First-principles data

We ran WC on LiAuH₂ (space group #166) (uniaxial [0001] strain of +1.5%) (remark: doubtful: the gap is so narrow that the bands may be crossed or inverted) and found that its calculated direct band gap is 0.292 eV.

When HfSe3 (space group P21/m) (+0.75% uniaxial strain along [010]) is calculated with LDA, the calculated direct band gap is 0.581 eV.

We ran TASK on 2H-BaNiO3 (space group P63/mmc) (+3% biaxial strain in the (0001) plane, other dimensions held) and found that its calculated direct band gap is 1.784 eV.

Experimentally, Cs2ZrBr6 (Fm-3m) has an optical gap of 3.76 eV (nanostructure, UV-visible absorption onset). We ran rev-vdW-DF2 on vacancy-ordered double perovskite Cs2ZrBr6 (space group Fm-3m) (on the lattice of Rb2ZrBr6) and found that its calculated direct band gap is 2.632 eV.

When HfSn₂S₅Se (space group #8) (uniaxial [001] strain of -3%) is calculated with r2SCANh, the calculated direct band gap is 1.772 eV.

When CdZn₂In₂O₆ (space group #160) (+3% equibiaxial strain in (112̄0)) is calculated with LMBJ, the calculated direct band gap is 2.005 eV.

We ran evGW0@PBEsol on Sc3InAl2N6 (space group P3m1) and found that its calculated direct band gap is 2.567 eV.

When AgC2N3 (space group Pnma) (-3% uniaxial strain along [001], other dimensions held) is calculated with GGA-PBEsol, the calculated direct band gap is 3.504 eV.

When SnSi7 (space group Pmm2) (on the lattice of GeSi7) is calculated with GGA-PBEsol (remark: doubtful: the gap is so narrow that the bands may be crossed or inverted), the calculated direct band gap is 0.156 eV.

When Ag₂ZnSiSSe₃ (space group #8) (-0.8% equibiaxial strain in (100)) is calculated with r2SCAN+D3(BJ), the calculated direct band gap is 1.178 eV.

When K₂HgPbO₄ (space group #10) is calculated with GW (G₀W₀@r2SCAN), the calculated direct band gap is 1.352 eV.

We ran DD-r2SCANH on Ca₂VAsO₇ (space group #8) (uniaxial ε_[100] = +1%, ε⊥ = 0) and found that its calculated direct band gap is 7.129 eV.

When MgSnSeO₆ (space group #149) is calculated with MVS, the calculated direct band gap is 2.997 eV.

We ran ωB97X on K₄SiGeP₄ (space group #23) and found that its calculated direct band gap is 6.617 eV.

We ran HSE06@PBE on HgZn3S4 (space group P-4m2) and found that its calculated direct band gap is 2.256 eV.

When SiSSe (space group #12) (under 1 GPa pressure) is calculated with RS-DDH, the calculated direct band gap is 4.229 eV.

When AlNbO₄ (space group #216) is calculated with HSE, the calculated direct band gap is 6.622 eV, the G_VRH is 22.95 GPa, the Young's modulus (Voigt–Reuss–Hill average) is 64.07 GPa, the elastic constant C11 is 122.0 GPa, the elastic constant C12 is 93.06 GPa and the elastic constant C44 is 31.25 GPa.

When LiPbIrH₆ (space group #216) is calculated with r2SCAN+rVV10, the calculated direct band gap is 2.074 eV.

We ran LDA on CaIn2P2 (space group R-3m) and found that its calculated direct band gap is 0.560 eV.

When Ga5AlP4Sb2 (space group Pmm2) (+1.5% biaxial strain in the (001) plane) is calculated with GGA-PBEsol, the calculated direct band gap is 0.351 eV.

We ran r²SCAN on RbYSe2 (space group R3m) and found that its calculated direct band gap is 3.101 eV.

When Au₄Sn₂Se₃STe₂ (space group #1) is calculated with GGA-PBEsol, the calculated direct band gap is 0.560 eV.

When Ba₄PbO₅ (space group #79) (+2% equibiaxial strain in (001)) is calculated with optB88-vdW, the calculated direct band gap is 2.706 eV.

When Au2ZnSiS4 (space group Pmn21) (-2.4% biaxial strain in the (001) plane) is calculated with r2SCAN0, the calculated direct band gap is 3.507 eV.